DFT results

ZrSi₅N₈ (space group #6) was studied in GGA-PBEsol, where its average electron effective mass equals 1.08 mₑ.
Within GGA-PBEsol, orthorhombic MgGeN2 (space group Pna21) (-2.25% biaxial strain in the (001) plane) is found to have an average electron effective mass of 0.25 mₑ.
BAlP2 (space group P3m1) was studied in GGA-PBE, where its average electron effective mass equals 0.29 mₑ.
ordered AlIn₀.₅Ga₀.₅O₃ (space group #164) was studied in GGA-PBEsol, where its average electron effective mass equals 0.28 mₑ.
Within mBJ, ordered Mg₀.₂₅Cd₀.₅Zn₀.₂₅S (space group #156) (+1.6% [11-20] uniaxial strain, lateral dimensions fixed) is found to have an average electron effective mass of 0.32 mₑ.
orthorhombic ZnSiN2 (space group Pna21) (-3% uniaxial strain along [010], other dimensions held) was studied in GGA-PBEsol, where its average electron effective mass equals 0.35 mₑ.
TiVO₄ (space group #11) (-3% (100) biaxial strain) was studied in PBE+U (remark: doubtful: the cells may differ in a second way, such as a distortion that only some of them made, so their differences needn't come from the stated change), where its average electron effective mass equals 1.39 mₑ.
Experimentally, In0.5Ga0.5P (alloy, F-43m) has an electron mass of 0.092 m_e (film, optically detected cyclotron resonance). Within GGA-PBE, ordered In₀.₅Ga₀.₅P (space group #156) is found to have an average electron effective mass of 0.07 mₑ.
Pb₄GeSeTe₄ (space group #160) (+0.8% (0001) biaxial strain) was studied in GGA-PBE (remark: doubtful), where its average electron effective mass equals 0.48 mₑ.
ordered Mg₀.₂Zn₀.₈O (space group #160) (-2% (10-10) biaxial strain) was studied in GGA-PBEsol, where its average electron effective mass equals 0.18 mₑ.
Within GGA-PBEsol, ordered Cd₀.₅Zn₀.₅Ge₂O₅ (space group #38) is found to have an average electron effective mass of 0.21 mₑ.
Within r2SCAN+D3(BJ), GaB₇N₈ (space group #44) (1.5 GPa) is found to have an average electron effective mass of 0.56 mₑ.
Within GGA-PBEsol, BaSrZr2O6 (space group P4/mmm) (+1.6% uniaxial strain along [001]) is found to have an average electron effective mass of 0.48 mₑ.
Within PBE+D3(BJ)-ATM, Ba2SnZrO6 (space group P4/mmm) is found to have an average electron effective mass of 0.31 mₑ.
In the lab, unstrained CdS (P63mc) shows an electron mass of 0.2 m_e (0 K). hexagonal CdS (+2.25% shear, axes [11-20] and [0001]) was studied in r²SCAN, where its average electron effective mass equals 0.16 mₑ.
K₂CuSb (space group #63) (+1% (001) biaxial strain) was studied in TASK, where its average electron effective mass equals 0.48 mₑ.